Crystal	Symmetry	System	Functional	Remark	Result	lab value
β-GaS	P6₃/mmc	2D slab, 4 ML	PBE+D3(BJ)	-	ionization energy 5.70 eV	GaS (P63/mmc): ionisation energy = 6.5 eV (ultraviolet photoemission in ultrahigh vacuum)
trigonal Ge₃Si	P3m1	As atom occupying a Si lattice site, sublattice concentration 1/9	PBE	-	substitution energy 0.35 eV	-
In6Al	C2/m	(001) surface, 9.4 Å film	PBE	doubtful	density of states within about 0.2 eV of the Fermi level 0.513 states/eV per atom	-
tetragonal CsOs₂O₆	I4₁/amd	H atom occupying an O lattice site, sublattice concentration 1/24	r²SCAN	doubtful	substitution energy 2.34 eV	-
tetragonal RuSn₂	I4/mcm	-	PBEsol	-	lattice constant a 6.357 Å; lattice constant c 5.712 Å; density 9.742 g/cm³; mean distance to the nearest neighbour 2.776 Å; shortest distance between two atoms 2.776 Å	a = 6.389, c = 5.693 Å (diffraction)
K2TaNbO6	P4/mmm	Cl substituting for O (next to 2 Ta), 16.7% Cl	LAK	-	calculated gap between filled and empty levels 0.000 eV	-
4H-Ag(0001) slab	-	4.7 Å thick film	r²SCAN	doubtful	density of states within about 0.2 eV of the Fermi level 0.280 states/eV per atom	-
beta-SrSi2	I41/amd	(110) surface, 4.7 Å film	PBEsol	-	surface energy 0.74 J/m²	-